compound & symmetry & case & method & remark & result & expt. \\
\hline
MgNi$_{2}$Al & P4/mmm & - & vdW-DF-cx & without LO-TO splitting & highest phonon wavenumber at q = 0 (without LO–TO splitting) 325 1/cm & - \\
LaVRhSn$_{4}$ & Pnma & - & PBE & - & ΔH$_{f}$ -0.4 eV per atom & - \\
SBr$_{3}$ & Cm & - & DD-r²SCANH & - & calculated smallest valence-to-conduction band gap at the same k-point 2.912 eV & - \\
Al$_{4}$CO$_{4}$ & Cmc2$_{1}$ & +6.75% [010]/[100] shear strain & r²SCAN & - & calculated band gap 4.2 eV & - \\
CuBSSe & Cc & +0.8% biaxial strain parallel to (100) & HSE06 & - & a 7.326 Å; b 7.386 Å; length of lattice vector c 5.863 Å; ρ$_{calc}$ 4.914 g/cc; average nearest-neighbor distance 2.067 Å; d$_{min}$(Se–first shell) 2.080 Å & - \\
Ba$_{3}$La$_{3}$LuO$_{9}$ & R3 & - & PBEsol & - & ρ$_{calc}$ 6.444 g/cc; average nearest-neighbor distance 2.360 Å; a 6.208 Å; length of lattice vector c 26.58 Å; mean bond length between the Lu site and its 6 nearest neighbours 2.270 Å & - \\
MgCd$_{2}$HgS$_{4}$ & I$\bar{4}$2m & [100] axis strained uniaxially by -0.8% & HSE06 & - & length of lattice vector c 11.76 Å; ρ$_{calc}$ 4.830 g/cc; average nearest-neighbor distance 2.488 Å; d$_{min}$(Mg–first shell) 2.449 Å; maximum first-shell Mg–neighbour separation r$_{max}$ 2.449 Å; mean lateral strain ε$_{lat}$ 0.333 % & - \\
tetragonal BaTiO3 & P4mm & +5.4% shear strain between [100] and [001] & AK13 & - & energy at which optical absorption first reaches 10 per micrometre 3.272 eV; optical reflectance for 589 nm light 18.01 %; real refractive index (589 nm) 2.474; k (589 nm) 0.000; real refractive index (193 nm) 2.069; k (193 nm) 1.025 & unstrained BaTiO3 (perovskite, P4mm): refractive index 2.4 \\
InIrF$_{6}$ & R$\bar{3}$ & - & LDA & - & lowest q = 0 optical phonon frequency ν$_{opt}$ (minus sign if imaginary) 141.8 1/cm & - \\
gray As & - & [1$\bar{1}$00] axis strained uniaxially by +1% & vdW-DF3-opt2 & - & V/N 22 Å³/atom & unstrained As (R-3m): volume 21.52 Å³/atom (299 K, diffraction) \\
Ca3PbH2 & Cmcm & - & HSE06 & - & V/N 22 Å³/atom & volume 22.45 Å³/atom (296 K, diffraction) \\
SbAl$_{7}$As$_{8}$ & Pmm2 & - & r²SCAN & - & calculated band gap 0.0 eV & - \\